DFT-r2SCAN run on Fe7As [Im-3m, No. 229] finished: maximum atomic magnetic moment μ_max = 2.86 Bohr magnetons, volume magnetization μ_0M = 2.25 T, absolute spin polarisation at the Fermi level = 22 %, ferromagnetic stabilization energy relative to the lowest competing magnetic order = 144 meV per magnetic atom
DFT-PBE run on LaCu2O4 [C2/c, No. 15] finished: theoretical density = 6.33 g/cc, energy relative to competing phases = -12 meV/atom, E_coh per atom = 5.02 eV per atom, N(E_F) = 0.14 per eV per atom
PET-MAD, by classical dynamics at 300 K run on RbTaWO6 [Ima2, No. 46], temperature: 1200 finished: linear expansion coefficient α at 300 K from uMLIP molecular dynamics = 2.6 ×10⁻⁶ K⁻¹
r2SCAN+U run on NiCoFe4O8 [R3m, No. 160] finished: magnetic moment per atom = 0.64 μB per atom [experimental value: Co0.5Ni0.5Fe2O4 (cubic spinel, Fd-3m): saturation moment per atom 0.3471 μB (nanostructure, 10 K, vibrating sample magnetometry)]
DFT-r2SCAN run on MgBeSiO4 [I-4, No. 82] finished: ε_elec from r2SCAN = 2.65
r2SCAN+rVV10 run on mercury(I) tellurite [Pma2, No. 28] finished: theoretical density = 8.22 g/cc, energy relative to competing phases = 45 meV/atom, E_coh per atom = 2.78 eV per atom [experimental value: density 8.108 g/cm³ (magnolite, calculated from X-ray cell)]
rev-vdW-DF2 run on KTlO [C2/m] finished: calculated minimum direct energy gap = 1.69 eV
DFT-r2SCAN run on RbCr5Te6Se2 [C2/m, No. 12] finished: average electron effective mass = 1.69 m_e
DFT-PBE run on Re2MnB3 [Cmcm, No. 63] finished: bulk modulus B = 316 GPa
r2SCAN+rVV10 run on Zr2I3Br [P21/m] finished: magnetic moment per atom = 0.00 μB per atom
r2SCAN+rVV10 run on AgSbBr4 [P2/m, No. 10] finished: theoretical density = 5.02 g/cc, energy relative to competing phases = 39 meV/atom, E_coh per atom = 2.53 eV per atom
DFT-r2SCAN run on Ca2Co2GeC [Immm] finished: V/N = 17.3 Å3/atom
DFT-HSE06 run on vacancy-ordered double perovskite cesium hexaiodostannate finished: calculated E_gap = 0.96 eV
DFT-HSE06 run on NaVAs [P4/nmm, No. 129] finished: bandgap calculated with the HSE06 hybrid functional = 0.29 eV
r2SCAN+rVV10 run on CsHfO2F [P4/mmm, No. 123] finished: theoretical density = 7.89 g/cc, energy relative to competing phases = 236 meV/atom, E_coh per atom = 6.07 eV per atom
DFT-r2SCAN run on Cs2O [Pnnm] finished: V/N = 32.8 Å3/atom [experimental value: Cs2O (R-3m): volume 33.10 Å³/atom (diffraction)]